Calculated properties

* indium gallium aluminum phosphide (InGaAl4P6) (P3m1): PBEsol+D3(BJ) (remark: doubtful: it includes the strain energy of another functional's geometry) formation energy from the elements -0.40 eV per atom
* barium calcium iron sulfide (Ba3CaFe2S9) (P3m1): DFT-PBEsol (remark: not the ground state) net spin moment 0.00 μ_B/atom
* ordered Hf0.5Zr1.5Ag (P4mm): DFT (r2SCAN) average volume per atom 21.1 A^3/atom
* Co2CuAl (I4/mmm): EAM (force field) bulk modulus 93 GPa
* Cl4K2Se (I4/mmm), constrained to the K2TeCl4 lattice: hybrid DFT (HSE06) average nearest-neighbour interatomic distance 2.707 Å, average Se-site bond length (4 nearest neighbors) 2.447 Å
* AgAsCuO4 (I-4), +3% shear deformation between [100] and [001]: SevenNet-0 (machine-learned potential) E(ε) − E(0) 0.629 meV per atom, tangential stress 0.458 GPa
* titanium tin oxide (Ti2Sn2O7) (C2/m): DFT (LDA) electron band mass 0.15 m₀
* Mg2CdS3 (Cc): r2SCAN+D3(BJ) average volume per atom 23.2 A^3/atom
* YNi4In (F-43m): PET-OMat-S (machine-learned potential) (remark: without LO-TO splitting) highest phonon wavenumber at q = 0 (without LO–TO splitting) 291 cm-1
* ordered Mg0.4Cd0.6S (R3m), external pressure of 1 GPa: DFT (r2SCAN) average volume per atom 23.9 A^3/atom
* Ti2TaSb (P4/mmm): DFT (r2SCAN) density 9.180 g/cm³, average nearest-neighbour interatomic distance 2.867 Å, unit-cell parameter a 3.466 Å, c-axis lattice parameter 6.000 Å, average Sb-site bond length (10 nearest neighbors) 2.909 Å
* BCu2Se4Tl (I-4): DFT (LDA) formation energy from the elements -0.12 eV per atom
* AlIn5As6 (P-31m): hybrid DFT (HSE06) formation energy from the elements -0.06 eV per atom
* Hg7Se6Te (R3m), external pressure of 1.5 GPa: DFT-PBEsol (remark: without LO-TO splitting) highest phonon wavenumber at q = 0 (without LO–TO splitting) 183 cm-1
* rubidium scandium oxide (RbScO2) (P6_3/mmc), under uniaxial strain of -2% in the [1-100] direction: CAM-B3LYP average volume per atom 14.5 A^3/atom; vs experimental value: unstrained RbScO2 (P63/mmc): volume 14.63 Å³/atom (diffraction)
* AlB2-type BaGa2 (P6/mmm): DFT-PBEsol density of states within about 0.4 eV of the Fermi energy 0.630 states/eV per atom, direction-averaged Drude plasma frequency 2.818 eV, basal-plane Drude plasma energy ħω_p 3.152 eV, intraband plasma energy for polarisation parallel to the c axis 1.988 eV, direction-averaged resistivity scaling figure of merit (ρ0λ) 24.62 10⁻¹⁶ Ω m², ρλ perpendicular to the c-axis 21.22 10⁻¹⁶ Ω m²
* InRb2SbTe4 (P2/m): optB86b-vdW computed direct band gap 0.694 eV
* ClF6Li (R-3): DFT-PBEsol (remark: doubtful: it relaxed to a cell whose proportions differ from the given one's by over 8%) bulk modulus 8 GPa
* Ca2VO3 (C2/m): DFT (r2SCAN) net spin moment 0.00 μ_B/atom
* AuAg2Zn (I-4m2): DFT-PBEsol elastic tensor component C13 121.1 GPa, elastic tensor component C33 148.9 GPa, elastic tensor component C44 45.45 GPa, direction-averaged Drude plasma frequency 8.663 eV, basal-plane Drude plasma energy ħω_p 8.424 eV, intraband plasma energy for polarisation parallel to the c axis 9.121 eV
* intermetallic Y3Ru2Ni (P4/mmm), -1% biaxial strain parallel to (110): SevenNet-0 (machine-learned potential) E(ε) − E(0) 1.278 meV per atom, mean in-plane stress σ∥ (positive = tensile) -1.065 GPa
* intermetallic HfTaNi6 (P-6m2): hybrid DFT (HSE06) bulk modulus 218 GPa
* CNRuTi3 (Imm2): DFT (r2SCAN) formation energy from the elements -0.84 eV per atom
* ordered BeSe0.4Te0.6 (I-4m2), external pressure of 12 GPa: sX-LDA computed electronic band gap 1.82 eV